First-principles data

ordered In0.8Ga0.2As (No. 44), -3% strain along [100], no Poisson relaxation | HSE12s | computed smallest direct gap 0.607 eV; vs lab value: In0.8Ga0.2As (alloy, zinc blende, F-43m): band gap 0.55 eV (film, 77 K, photoluminescence)
ScO2 (C2/m), +3% uniaxial strain along [100], other dimensions held | PET-OMat-S+D3(BJ) (machine-learned potential) | energy relative to the unstrained cell 9.660 meV/atom | uniaxial stress, positive in tension 9.507 GPa
B2NAs (No. 115) | HSE | computed smallest direct gap 0.914 eV
MgAl2SiO6 (No. 148) | r²SCAN (remark: without LO-TO splitting) | top optical phonon 813 cm-1
KCd2InTe4 (No. 121) | r²SCAN+D3(BJ)-ATM | volume 38 Å³/atom
YIn2AlN4 (No. 82) | GGA-PBEsol | mean electron mass 0.26 m_e
Ba4N2HCl (R-3m), on the lattice of Sr4N2HCl | PBE0 | computed smallest direct gap 2.173 eV
Sc8Zr2ZnHg (No. 139), [110] axis strained uniaxially by -2% | GGA-PBEsol | computed band gap 0.0 eV